First-principles data

rhombohedral Ba₆IrPtAu₂ (R3) by hybrid DFT (HSE06) -> DOS within ~0.4 eV of E_F 0.550 states/eV per atom
cubic Fr₂AgF₆ (Fm3̄m) by hybrid DFT (HSE06) (remark: doubtful: a missing or small moment may come from starting with too little spin, or none) -> DOS within ~0.4 eV of E_F 0.607 states/eV per atom
KH3Cu2P2O8F2 (C2/m), neutral O vacancy (site 2 of 3), 36-atom cell, from the pure elements by r2SCAN+D3(BJ) -> formation enthalpy 4.31 eV
chalcopyrite MgSiP₂ (I4̄2d), niobium-on-magnesium substitution (Nb(Mg)), 1 in 10 by vdW-DF-cx -> total spin magnetic moment of the cell 1.069 μB, largest local magnetic moment (spin contribution) 0.682 μB
Ca2FeMoO6 (P21/c) by DFT (r2SCAN) -> DOS within ~0.4 eV of E_F 0.214 states/eV per atom, spin polarization around the Fermi energy -99.19 %, largest local magnetic moment (spin contribution) 3.825 μB [lab value: ordered moment = 4 μB (for Fe, neutron diffraction)]
Zr6CN3 (C2) by DFT (r2SCAN) -> E_form -1.45 eV per atom
tetragonal LiZr₃ (I4/mmm), tungsten-on-lithium substitution (W(Li)), 1 in 8 by DFT (r2SCAN) -> unit-cell parameter a 4.374 Å, lattice constant c 8.925 Å, avg. dopant–NN distance (12 neighbors) 3.065 Å, relative change in volume per atom 0.217 %
hexagonal WMo₂CrN₄ (P6̄m2), neutral molybdenum vacancy defect (v(Mo)), 32-atom cell by BEEF-vdW -> DOS within ~0.4 eV of E_F 0.538 states/eV per atom
rhombohedral Y₅P₄Sb (R3̄m), (112̄0) surface, 6.0 Å film by DFT-PBEsol -> DOS within ~0.2 eV of E_F 0.475 states/eV per atom
Cs2LiFeCl6 (Fm-3m), (110) surface, 10.6 Å film by HSE12s (remark: not the ground state) -> net magnetic moment μ 0.50 μB per atom
CuPbAsS3 (Pmn21), neutral As-on-S antisite (site 4 of 4), 24-atom cell by r2SCAN+rVV10 -> total spin magnetic moment of the cell 0.927 μB, largest local magnetic moment (spin contribution) 0.206 μB
hexagonal CaPd₆As₄ (P6̄m2), zinc-on-arsenic substitution (Zn(As)) (9-fold site), 1 in 12 by optB88-vdW (remark: doubtful: it includes the strain energy of another functional's geometry) -> ΔE_sub -0.88 eV
Mg3Y3IrZn2 (P-62m), (10-10) surface, 12.3 Å film by hybrid DFT (HSE06) -> DOS within ~0.2 eV of E_F 0.800 states/eV per atom
tetragonal Pt₄Pd₅Ge₄ (I4/m), (101) surface, 11.1 Å film by PET-OMat-S (machine-learned potential) -> surface formation energy 1.03 J/m^2
tetragonal MgTi (P4/nmm), (101) surface, 13.7 Å film by DFT (r2SCAN) -> surface formation energy 1.47 J/m^2
CaPS3 (R-3), sheet, 1 layer by HISS -> calculated energy band gap 4.49 eV